Calculated properties

## Zr3Sc2Si3 (P63/mcm, no. 193)
PBEsol results
E_form: -0.86 eV/atom

## PdCs2I4Br2 (Imm2, no. 44)
r2SCAN+rVV10 results
E_form: -1.02 eV/atom

## Pb2TeI2 (P-3m1, no. 164)
vdW-DF3-opt2 results
E_form: -0.52 eV/atom

## Zn2Li4Te3Se (Fmm2, no. 42)
HSE06 results
E_form: -0.90 eV/atom

## SnBaS3 (Pnma, no. 62)
HSE06+D3 results
E_form: -1.39 eV/atom

## Cs2PoSeS (Imm2, no. 44)
r2SCAN results
E_form: -1.01 eV/atom

## BeNiCo2Si4 (R-3m, no. 166)
r2SCAN results
E_form: -0.40 eV/atom

## Bi2HgSe2Cl4 (Pnnm)
r2SCAN results
E_form: -0.84 eV/atom

## rhombohedral yttrium oxyfluoride (R-3m, no. 166)
HSE06 results
E_form: -4.05 eV/atom
experiment: formation enthalpy = -1235 kJ/mol (powder, 298 K, oxide melt drop solution calorimetry)

## MoTa2H2 (I4/mmm, no. 139)
r2SCAN results
E_form: -0.17 eV/atom

## Co3ScB2 (P6/mmm, no. 191), spin polarisation off
r2SCAN results
E_form: -0.45 eV/atom

## IrSbTe (P213, no. 198)
r2SCAN results
E_form: -0.48 eV/atom

## Mg3K2SiAs4 (C222, no. 21)
r2SCAN+rVV10 results
E_form: -0.67 eV/atom

## Al2CoSc (Fm-3m, no. 225)
r2SCAN results
E_form: -0.30 eV/atom

## LaKSe2 (R-3m, no. 166)
r2SCAN+rVV10 results
E_form: -2.10 eV/atom

## ZrCl4 (zirconium(IV) chloride) (Fdd2, no. 43)
r2SCAN+D4 results
E_form: -2.13 eV/atom
experiment: ZrCl4 (P2/c): formation enthalpy = -980.52 kJ/mol (polycrystal, 298.15 K, chlorination calorimetry)